Computed values

Crystal; Space group; System; experimental value; Theory; Remark; Result
Bi3LuO6; R-3; -; -; DFT-r2SCAN; -; V/N 16.9 Å3/atom
ordered W0.5Mo0.5S2; P-6m2; -; -; DFT-r2SCAN; -; "Kurtz–Perry effective second-harmonic generation coefficient d_KP 6.94 pm/V; largest nonlinear optical coefficient d with fundamental and second harmonic polarised in the same direction 10.1 pm/V; Miller coefficient 0.007 pm/V"
ordered Sn0.875Ge0.125O2; Immm; -; -; r2SCAN+SOC; -; relaxation-time-normalized electrical conductivity of the undoped crystal at 900 K 0.00011 ×10¹⁸ per Ω m s
Hg3AsSe4I; P63mc; -; -; r2SCAN+rVV10; -; "frequency of the highest phonon mode 274 cm-1; centroid of the phonon DOS 111 cm-1; Debye characteristic temperature from the first moment of the phonon spectrum 212 K; maximum phonon gap width Δω_max 40 cm-1; zero-point vibrational energy (ZPVE) 20.6 meV per atom; c_V(298 K) 0.194 J g⁻¹ K⁻¹"
NiAs-type MnSb; P63/mmc; -; MnSb (P63/mmc): resistivity = 93 μΩ cm (film, 16 nm, 295 K, Hall bar); DFT-PBEsol; -; electrical resistivity at 300 K 22.0 μΩ·cm
BiAgCa; P63mc; -; -; r2SCAN+rVV10; -; "rms displacement of Ca along c at 298 K 0.108 Å; rms vibrational amplitude of calcium in a direction perpendicular to c at 298 K 0.116 Å; rms displacement of Ag along c at 298 K 0.152 Å; rms vibrational amplitude of silver in a direction perpendicular to c at 298 K 0.117 Å; rms displacement of Bi along c at 298 K 0.100 Å; rms vibrational amplitude of bismuth in a direction perpendicular to c at 298 K 0.096 Å"
TaAgS3; Cmcm; electrons in the conduction band; -; HSE06+SOC; -; "S (900 K, doping 1e+18 cm⁻³) 2 uV/K; S (900 K, doping 1e+19 cm⁻³) -241 uV/K; S (900 K, doping 1e+20 cm⁻³) -181 uV/K; S (900 K, doping 1e+21 cm⁻³) -76 uV/K"
alpha-stannous sulfide; Pnma; 2p3/2 core orbital of sulfur; -; DFT-HSE06; -; E_B referred to the valence-band maximum (VBM) 160.83 eV
AgZnPO4; P21/c; holes; -; r2SCAN+SOC; The holes are so heavy that they may hop rather than move in bands, which the calculation assumes; "S (300 K, doping 1e+18 cm⁻³) 753 uV/K; S (300 K, doping 1e+19 cm⁻³) 554 uV/K; S (300 K, doping 1e+20 cm⁻³) 357 uV/K; S (300 K, doping 1e+21 cm⁻³) 166 uV/K"
AgAsSe3F6; C2/m; holes; -; r2SCAN+SOC; -; "S (600 K, doping 1e+18 cm⁻³) 745 uV/K; S (600 K, doping 1e+19 cm⁻³) 547 uV/K; S (600 K, doping 1e+20 cm⁻³) 349 uV/K; S (600 K, doping 1e+21 cm⁻³) 161 uV/K"
ZnAlON; Pmc21; -; -; DFT-r2SCAN; -; "a-axis thermal pressure coefficient at room temperature 2.2 MPa/K; thermal pressure coefficient along the b axis at room temperature 2.9 MPa/K; ∂P_c/∂T at constant strain at room temperature 2.4 MPa/K"
CaGaO4B; Ccc2; -; -; DFT-r2SCAN; without LO-TO splitting; maximum zone-center phonon frequency (no LO-TO splitting) 1364 cm-1
PrB2O4Cl; P-1; -; -; DFT-r2SCAN; -; "electronic dielectric constant 3.25; vibrational part of the static dielectric constant 6.07; refractive index n 1.80; optical anisotropy Δn 0.055; optical reflectivity at photon energies below E_g 0.082; electronic polarizability 10.9 Å³ per formula unit"
MnNiP; P-62m; -; -; DFT-r2SCAN; -; "frequency-pressure slope of the highest phonon mode 4.2 cm-1/GPa; Grüneisen parameter γ_i of the highest-wavenumber mode 1.58; min. Grüneisen γ (modes ≥ 50 cm-1) 1.2; bulk modulus B 141 GPa"
FeCuSb; P4/nmm; -; -; DFT-r2SCAN; -; "average on-site IFC (Fe) 115 N/m; average on-site IFC (Cu) 76 N/m; average on-site IFC (Sb) 122 N/m"
Ga2SrSb2O7; R32; -; -; DFT-r2SCAN; -; "refractive index for light polarized perpendicular to the c axis 1.901; n (E ∥ c) 1.753"
PtGeSeS2; C2/m; -; -; r2SCAN+rVV10; -; "single-axis rms displacement u_rms (Pt, 0 K) 0.033 Å; single-axis rms displacement u_rms (Ge, 0 K) 0.042 Å; single-axis rms displacement u_rms (Se, 0 K) 0.041 Å; single-axis rms displacement u_rms (S, 0 K) 0.052 Å"
ordered ZnGe0.5Si0.5As2; I-4; electrons in the conduction band; -; HSE06+SOC; -; "max. power factor/τ (T = 300 K) 9.0 ×10¹⁰ W/(m K² s); max. power factor/τ (T = 600 K) 34 ×10¹⁰ W/(m K² s); max. power factor/τ (T = 900 K) 65 ×10¹⁰ W/(m K² s)"
In6Sr2BaO12; P-6; at T = 300 K; -; DFT-r2SCAN; -; "median phonon mean free path for heat conduction 30 nm; median group velocity of heat-carrying phonons 2.8 km/s; median phonon lifetime (heat-carrying modes) 8.9 ps"
CaSeO4·2H2O; C2/c; holes in the valence band; -; r2SCAN+SOC; The holes are so heavy that they may hop rather than move in bands, which the calculation assumes; "S (600 K, doping 1e+18 cm⁻³) 832 uV/K; S (600 K, doping 1e+19 cm⁻³) 634 uV/K; S (600 K, doping 1e+20 cm⁻³) 436 uV/K; S (600 K, doping 1e+21 cm⁻³) 237 uV/K"
stannous chlorophosphate; Ama2; holes in the valence band; -; r2SCAN+SOC; -; "S (600 K, doping 1e+18 cm⁻³) 611 uV/K; S (600 K, doping 1e+19 cm⁻³) 415 uV/K; S (600 K, doping 1e+20 cm⁻³) 236 uV/K; S (600 K, doping 1e+21 cm⁻³) 98 uV/K"
ordered AgSn0.5Si0.5S2; Pmn21; -; -; DFT-r2SCAN; -; "elastic constant C44 4.6 GPa; elastic constant C55 15.8 GPa; elastic constant C66 10.8 GPa"
Cu2YLiP2; P-3m1; -; -; DFT-r2SCAN; -; phonon energy at which the cumulative resistivity at 77 K reaches 50% of its total 12 meV
TcSr2O4; I4/mmm; -; -; DFT-r2SCAN; -; "centroid of the Sr-projected phonon DOS 134 cm-1; centroid of the Tc-projected phonon DOS 264 cm-1; centroid of the O-projected phonon DOS 389 cm-1"